Calculated properties

compound	symmetry	system	observed	method	remark	result
orthorhombic NbTi₃O₈	Cmmm, no. 65	neutral H interstitial defect, 24-atom cell	-	DFT-PBEsol	-	DOS within ~0.4 eV of EF 0.406 states/eV per atom
silver	-	Ba substitutional, 3.7% Ba	-	DFT-PBEsol	doubtful: the k-mesh, or the interpolation on it, may be too coarse	DOS within ~0.4 eV of EF 0.288 states/eV per atom
Na3As-type lithium phosphide	-	S at the P position, 1 in 6	-	PBE+D3(BJ)	doubtful: it includes the strain energy of another functional's geometry	substitutional energy -0.69 eV
rhombohedral Al₂PAs	R3m, no. 160	(112̄0) facet, 17.7 Å film	-	DFT-PBEsol	-	ionization energy 5.47 eV
tetragonal BaFe₂S₄	I4/m, no. 87	-	-	DFT-r2SCAN	-	DOS within ~0.2 eV of EF 0.620 states/eV per atom
β-silicon nitride	-	(0001) facet, 4.4 Å film	bulk Si3N4 (γ, spinel, Fd-3m): band gap 5.05 eV	PBE+D3	-	calculated Eg (direct) 1.366 eV
cubic tungsten carbide	-	-	-	DFT-PBEsol	-	DOS within ~0.4 eV of EF 0.509 states/eV per atom; max. Γ phonon freq. (computed cell) 533.4 cm-1
monoclinic Nb₂As₃P	C2/m, no. 12	(100) facet, 4.6 Å film	-	DFT-PBE	-	vacuum work function 4.62 eV
cubic Laves phase ZrZn₂	-	-	volume 16.86 Å³/atom (diffraction)	DFT-PBE	-	V/N 16.9 Å³/atom
trigonal HfSnPtSe₆	P3m1, no. 156	neutral Se vacancy (site 4 of 6), 36-atom cell	-	DFT-PBE	doubtful: the moment doesn't fit the electron count, so bands are partly filled on this k-mesh	net spin magnetisation per cell 1.333 μB; highest spin magnetic moment among all atomic sites 0.443 μB
WSSe	R3m	sheet, 1 layer	WSSe (R3m): optical gap 1.84 eV (film, 1 layer, photoluminescence band centre)	DFT (LDA)	-	calculated bandgap 1.77 eV
germanium	-	(001) facet, 15.6 Å film, hydrogen-capped	-	PBE+D3(BJ)	-	ionization energy 4.48 eV
cubic Al₄AsP₃	P4̄3m, no. 215	-	-	DFT-PBEsol	-	bulk modulus K 83 GPa
epsilon-AuSn₂	-	(100) facet, 7.1 Å film	bulk AuSn2 (Pbca): band gap 0 eV (a metal, no gap)	DFT-r2SCAN	-	calculated bandgap 0.00 eV
Y3ICl2	-	sheet	-	DFT-HSE06	-	vacuum work function 4.46 eV
trigonal BeZnSe₂	P3m1, no. 156	neutral Be vacancy, 36-atom cell, from the pure elements	-	PW91	doubtful: it includes the strain energy of another functional's geometry	formation enthalpy 3.04 eV
trigonal Ga₅Al₃N₈	P3m1, no. 156	Mn at the Al position (site 1 of 3), 11.1% Mn	-	DFT-PBEsol	-	cell length a 3.164 Å; length of lattice vector c 20.43 Å; average distance from the impurity site to the 4 nearest atoms 1.964 Å; change in cell volume per atom 0.403 %
orthorhombic CdZn₃S₂Se₂	Cmm2, no. 35	neutral Zn vacancy (site 2 of 2), 32-atom cell	-	RPBE	doubtful: the moment doesn't fit the electron count, so bands are partly filled on this k-mesh	calculated largest energy gap near the Fermi level 1.715 eV; calculated E_gap (HOMO-LUMO) 0.000 eV
rhombohedral Sb₂SeTe₂	R3m, no. 160	two-dimensional crystal, 1 layer	bulk Sb2SeTe2 (R-3m): band gap 0.34 eV (296 K, optical transmission)	GLLB-SC	-	calculated bandgap 1.47 eV
CdGeBr₆	-	two-dimensional crystal	-	optB88-vdW	-	electron band mass 1.53 m0
trigonal GaVC₂	P3m1, no. 156	(112̄0) facet, 5.1 Å film	-	DFT-PBEsol	-	surface energy σ 1.51 J/m²
monoclinic LiYO₂	-	(010) facet, 9.1 Å film	-	DFT-PBE	doubtful: it includes the strain energy of another functional's geometry	surface energy σ 1.35 J/m²
Al2InAs3	Cmc21	-	-	PET-OMat-S (machine-learned potential)	-	ΔEf -0.39 eV per atom
B2 YZn	-	Cu at the Zn position, 1 in 16	-	SCAN	-	DOS within ~0.4 eV of EF 0.778 states/eV per atom